Simulation summary

crystal, space group, case, expt., functional, theoretical band gap [eV]
Cd3Hg3S3TeSe2, P31m, -, -, WC, 0.00
InGaAlN3, P3m1, "+2.25% biaxial strain in the (0001) plane, other dimensions held", -, HSE06@PBE, 1.58
cadmium sulfide, P63mc, at 1.5 GPa, "CdS (wurtzite, zincblende) at ambient pressure: band gap = 2.42 eV (300 K, direct)", PBE0@PBE, 2.68
C2 F1 Sc3, P-3m1, -, -, GW (G0W0 from PBE), 0.81
Ga2 Ge1 Te4, R3m, -, -, HSE03, 0.00
zirconia, P42/nmc, (001) in-plane biaxial strain of -1.5%, "unstrained ZrO2 (tetragonal, P42/nmc): band gap = 5.8 eV", GGA-PBE, 4.15
hafnium oxide, P42/mnm, lattice fixed to that of VO2, unstrained HfO2 (phase not stated): band gap = 5.8 eV (approximate), LDA, 3.80
Mg1 O3 Zn2, P3m1, -, "Mg1 O3 Zn2 (alloy, P63mc): band gap = 3.99 eV (film, optical transmission)", HSE06@PBE, 3.05
Na2 Nb1 O6 Ta1, R3, -, -, GGA-PBE, 2.66
YAl3N4, Cmmm, -, -, HSE06, 2.88
orthorhombic strontium stannate, Pnma, -, band gap = 4.1 eV, GGA-PBEsol, 1.96
lithium ditungstate, P-1, (001) in-plane biaxial strain of +1%, "unstrained Li2W2O7 (P-1): optical gap = 4.03 eV (powder, absorption onset in UV-Vis diffuse reflectance)", GLLB-SC, 5.71